First-principles data

* Cu2Sb-type manganese aluminum germanide, biaxial ε∥ = -2%, (110) plane: LDA cell volume per atom 13.6 Å^3/atom; vs experimental value: unstrained MnAlGe (P4/nmm): volume = 15.15 Å³/atom (diffraction)
* GaZn2MgCa (I-4m2, No. 119): SG4 min. optical phonon freq. at Γ (imag. as negative) 98.22 cm^-1
* Nb2AlTiO8 (C222, No. 21): HSE arithmetic mean of the Voigt and Reuss shear moduli 60.09 GPa, VRH Young's modulus 163.8 GPa, Voigt-Reuss-Hill Poisson ratio ν_VRH 0.363, longitudinal acoustic velocity (polycrystalline average) 7.803 km s⁻¹, transverse wave speed cT in a polycrystalline solid 3.621 km s⁻¹, θD^el 534.3 K
* Al2AgTe3I (Cm, No. 8): r²SCAN calculated bandgap energy 1.67 eV